1. Au8In [C2/m]: LDA (remark: doubtful) DOS near EF (about ±0.2 eV) 0.304 states/eV per atom
2. Co₃CuAl₂ [P4mm, #99]: PBEsol lowest zone-centre optic mode frequency (negative when imaginary) 140.2 1/cm
3. Sc2Se [Pnma], (100) surface, 10.8 Å film: r2SCAN+D3(BJ)-ATM work function φ 3.52 eV
4. dichromium carbide [I4/mcm, #140]: PBEsol DOS near EF (about ±0.4 eV) 0.867 states/eV per atom
5. Cs₄In₂S₅ [P-1, #2], point defect Ba(Cs) (3-fold site), 1/16 substitution: PBEsol energy of substitution -0.16 eV
6. TiAlN₂ [I-42d, #122]: LDA DOS near EF (about ±0.4 eV) 0.517 states/eV per atom
7. Ca₄Au₅Si₃ [Cm, #8], point defect V(Ca)⁰ (next to 6 Au, 4 Ca and 6 Si), 36 atoms per supercell, pure elements as reference: r2SCAN E_form 2.89 eV
8. Nb4Mo2SiGe3 [Amm2]: PBEsol DOS near EF (about ±0.4 eV) 0.648 states/eV per atom, G_VRH 110.2 GPa, aggregate Young's modulus Y (VRH) 280.5 GPa, frequency of the highest optical mode at Γ in the computed cell 411.2 1/cm, mixing enthalpy with respect to P4/mbm Nb₂MoSi₂ and P4/mbm Nb₂MoGe₂ 0.361 meV per atom, VRH Poisson's ratio 0.272
9. Nb15In [Pm-3m], neutral In-on-Nb antisite (site 2 of 4), 32-atom cell, In-rich: N12 (remark: doubtful: it includes the strain energy of another functional's geometry) E_form -0.15 eV
10. TiV₅W₂ [I4/mmm, #139], point defect Ta(Ti), 1/4 substitution: rev-vdW-DF2 DOS near EF (about ±0.4 eV) 1.384 states/eV per atom
11. La₂WMoC₃ [Cm, #8], point defect B(C) (next to 1 Mo and 1 W), doped with 16.7% boron: optB88-vdW DOS near EF (about ±0.4 eV) 0.547 states/eV per atom
12. Ga₇As₄Sb₃ [P1, #1], point defect Sn(Sb) (site 1 of 3), 1/6 substitution: r2SCAN+SOC (remark: doubtful: it includes the strain energy of another functional's geometry) energy of substitution 0.80 eV
13. Hg5S2Te3 [I-4m2], (100) surface, 4.4 Å film: r2SCAN (remark: doubtful: the cells may differ in a second way, such as a distortion that only some of them made, so their differences needn't come from the stated change) electron affinity χ 4.13 eV
14. Zr₂CuTe₄ [Fd-3m, #227]: HSE03 DOS near EF (about ±0.4 eV) 0.418 states/eV per atom
15. RhPdZnAl [P4mm, #99], (1 1 0) face, d_slab = 8.5 Å: r2SCAN specific surface energy 1.67 J/m^2
16. SrAu₆Si [R-3m, #166]: PBEsol formation energy from the elements -0.28 eV/atom
17. Sr₃Ga₄ [Immm, #71], (0 1 0) face, d_slab = 4.7 Å: HSE06 (remark: doubtful: it includes the strain energy of another functional's geometry) specific surface energy 0.67 J/m^2
18. silicon diselenide [P2₁/c, #14], point defect Ir(Si) (site 2 of 2), 1/8 substitution: rVV10 a 6.223 Å, unit cell dimension b 17.29 Å, unit-cell edge length c 6.234 Å, ⟨dNN⟩ (dopant site, 4-fold coordination) 2.405 Å, relative variation of the volume per atom -0.567 %
19. NiCr₂S₄ [Fd-3m, #227]: PBEsol (remark: doubtful) DOS near EF (about ±0.4 eV) 0.524 states/eV per atom, spin polarisation of the electronic states near the Fermi level 59.85 %, largest atomic spin magnetic moment 2.377 μB [lab value: NiCr2S4 (C2/m): ordered moment = 1.57 μB (for Cr, 1.8 K, powder neutron diffraction)]
20. Mg₃LaY₂Ir₃ [Amm2, #38]: PBEsol θD from the mean sound velocity 255.3 K
21. Heusler ScNi₂Al, (1 1 0) face, d_slab = 6.3 Å: r2SCAN+rVV10 (remark: doubtful) DOS near EF (about ±0.2 eV) 0.639 states/eV per atom
22. Fe₄RhNi₃ [Pmma, #51], point defect Ir(Rh), 1/4 substitution: PET-OMat-S (machine-learned potential) energy of substitution -0.04 eV
23. ordered AlP₀.₅Sb₀.₅ [Pmn2₁, #31]: PET-OMAD-S (machine-learned potential) atomic volume 24.3 Å³ per atom
24. NbMoAl6 [C2/m], (010) surface, 3.9 Å film: r2SCAN average nearest-neighbor distance 2.600 Å, film thickness measured between the outermost atomic centers 1.981 Å, minimum atomic pair distance r_min 2.537 Å
25. SrPd₄Ag [F-43m, #216]: PBEsol VRH Poisson's ratio 0.347
26. Mo₅Ag [C2/m, #12], (1 0 0) face, d_slab = 7.7 Å: BEEF-vdW (remark: doubtful: it includes the strain energy of another functional's geometry) specific surface energy 2.53 J/m^2
27. TiV₂C₂, thin film exposing the (11-20) face, ~7 Å thick, indexed on the ordered crystal's axes, outermost Ti replaced by Cr: PBEsol average nearest-neighbor distance 1.956 Å, thickness between the outermost atoms 5.904 Å, substituent–host NN distance in the slab 1.924 Å
28. MgSc4Ir2Cu [R-3m], neutral Cu-on-Mg antisite, 32-atom cell: HSE06 DOS near EF (about ±0.4 eV) 0.517 states/eV per atom
29. MnCu₆Ga [Amm2, #38]: PBEsol a 4.212 Å, unit cell dimension b 5.115 Å, unit-cell edge length c 8.878 Å
30. Mg₄SnSb [P4/mmm, #123], point defect V(Sb)⁰, 48 atoms per supercell, pure elements as reference: HSE06 (remark: doubtful: it includes the strain energy of another functional's geometry) E_form 1.07 eV
31. MoAl₅ [P6₃22, #182], point defect Na(Al) (site 1 of 3), 1/40 substitution: r2SCAN+SOC (remark: doubtful: it includes the strain energy of another functional's geometry) energy of substitution 2.20 eV
32. Al₇GeC₄O₄ [R3m, #160], middle pair: TPSS (remark: doubtful: it includes the strain energy of another functional's geometry) pairwise interaction energy ΔE_int (positive = repulsive) -1.113 eV